Simulation summary

Q: What does DFT-HSE06 give for a two-dimensional (2D) nanosheet of Li₄OI₂ (both in-plane lattice constants changed by +2.25%)?
A: The theoretical minimum vertical band gap is 5.551 eV.

Q: What does rev-vdW-DF2 give for Cd₂Ga₂O₅ (space group P-3m1, trigonal) (under an applied pressure of 2 GPa)?
A: The lowest optical phonon frequency at Γ (imaginary shown as negative) is 42.45 cm^-1.

Task: estimate the DFT-PBEsol result for LuAP (space group C2/m, monoclinic).
Answer: theoretical band gap 4.1 eV

Q: What does DFT (LDA) give for a sheet of GeSb2Se4?
A: The E_f is -0.2 eV per atom.

Task: estimate the DFT-PBE result for Ge₃S₂Se (space group I4/mmm, tetragonal).
Answer: E_f -0.2 eV per atom

Task: estimate the DFT-PBE result for NaLi₃Ta₂Nb₂O₁₂ (space group Cm, monoclinic) (+3% biaxial strain parallel to (001)).
Answer: atomic volume 16 Å³ per atom

Q: What does CHGNet 0.3.0 (machine-learned potential) give for InGa2N3 (space group I-4m2) (remark: without LO-TO splitting)?
A: The highest Γ-point phonon frequency is 558 cm^-1.

Task: estimate the MACE-MPA-0 (machine-learned potential) result for MgSnSTe (space group P4/mmm, tetragonal).
Answer: lowest optical phonon frequency at Γ (imaginary shown as negative) -163.9 cm^-1

Task: estimate the SCAN result for PdSn₄ (space group Ccce, orthorhombic) (remark: doubtful: it includes the strain energy of another functional's geometry).
Answer: E_f -0.2 eV per atom
Experiment gives it a formation enthalpy of -135 kJ/mol, or -0.2798 eV/atom.

Task: estimate the MACE-MPA-0 (machine-learned potential) result for Sc2HfO5 (space group Cmc21) (-3.6% uniaxial strain along [100]).
Answer: atomic volume 14 Å³ per atom

Q: What does DFT-PBEsol give for MgLaScO₄ (space group I4mm, tetragonal)?
A: The E_f is -3.1 eV per atom.

Q: What does EAM (force field) give for WMo₂ (space group P-3m1, trigonal) (+0.5% biaxial strain parallel to (0001))?
A: The strain energy Es is 1.181 meV/atom and the average in-plane stress (σxx + σyy)/2 (tensile > 0) is 2.407 GPa.